First-principles data

- ordered Zr0.5Ti0.5O2 [Cmmm], -1.5% uniaxial deformation along [001]: HSE06 computed band gap 3.60 eV [measured: unstrained Zr0.5Ti0.5O2 (alloy, Pbcn): band gap = 3.65 eV (diffuse reflectance at room temperature)]
- La2O7Ti2 [Cmc2_1], under +2.4% shear between [010] and [100]: MACE-MPA-0 (machine-learned potential) energy relative to the unstrained cell 1.486 meV/atom, shear stress 1.531 GPa